Within revPBE, a (110)-oriented chalcopyrite CuGaS₂ surface (d_slab = 5.7 Å) (remark: doubtful: it includes the strain energy of another functional's geometry) is found to have a surface energy γ of 0.30 J/m2.
Bi4Sb4S6Te5Se in Pm was studied in DFT (LDA) (remark: doubtful: it includes the strain energy of another functional's geometry), where its mixing enthalpy with respect to R3m Bi₂Sb₂S₃Te₃ and R3m Bi₂Sb₂S₃Se₃ equals -2.793 meV per atom.
Within PET-MAD-S 1.6 (machine-learned potential), Ga substituting for Si (site 4 of 6) in GeSi₁₁ in P1 (1 out of 33) is found to have an energy of substitution of 0.24 eV.
A neutral As antisite on the Al site (site 2 of 5) in Ga₃Al₅As₄Sb₄ in P3m1 (48-site supercell) was studied in DFT-PBE (remark: doubtful), where its net μ_spin per cell equals 0.291 μB and its maximum local spin moment equals 0.092 μB.
Ta substituting for Hf in ordered Hf₀.₅Ti₀.₅O₂ in P2₁2₁2 (1 out of 4) was studied in DFT-PBEsol (remark: doubtful: two programs disagree under PBEsol), where its energy of substitution equals 2.33 eV.
The (10-10) surface of InGaAlAs3 in P63mc (7.1 Å film) was studied in DFT-r2SCAN, where its electron affinity equals 3.87 eV.
A neutral interstitial Cu atom in Ge₃C in P6₃mc (32-site supercell, μ_Ge at the Ge-rich limit) was studied in DFT-PBE (remark: doubtful: it includes the strain energy of another functional's geometry), where its defect formation energy equals 2.10 eV.
A slab model of the (0001) surface of Ga₁₃C₂ (gallium carbide) (thickness ≈ 12 Å, Sn substituted for the outermost Ga) was studied in PBE+D3(BJ), where its work function equals 4.69 eV.
a (101̄0)-oriented wurtzite CdTe surface (d_slab = 4.0 Å) was studied in HSE06@PBE, where its computed band gap equals 2.48 eV. When CdTe (P63mc) is measured, the band gap is 1.47 eV (film, UV-Vis absorption).
Within vdW-DF2, the (10-11) surface of Ge in P63/mmc (9.3 Å film) (remark: doubtful: it includes the strain energy of another functional's geometry) is found to have a surface energy γ of -0.04 J/m2. When Ge (Fd-3m) is measured, the surface energy is 1.06 J/m² ({111} implied).
Within DFT-PBE, Ga₂AlNAs₂ in I4̄m2 is found to have an average volume per atom of 19.1 Å3/atom.
Within optB88-vdW, Cl substituting for S in WSSe in P3̄m1 (1 out of 8) (remark: doubtful) is found to have a net μ_spin per cell of 0.237 μB and a maximum local spin moment of 0.047 μB.
Within DFT-PBEsol, the (11-20) surface of SnGe3 in R3m (4.2 Å film, hydrogen-capped) is found to have a computed band gap of 1.52 eV.
Hf3VO8 in Cm was studied in DFT (LDA), where its computed band gap equals 0.42 eV.
Within DFT-PBEsol, Pt₆NiIrSi₈ (platinum nickel iridium silicide) in Cm is found to have a DOS within ~0.4 eV of E_F of 0.242 states/eV per atom and a mixing enthalpy with respect to Cm Pt₃NiSi₄ and Cm Pt₃IrSi₄ of 0.150 meV per atom.
ordered Mo₀.₂₅W₀.₇₅Se₃ in P4 was studied in PBE+D3(BJ), where its average volume per atom equals 27.7 Å3/atom.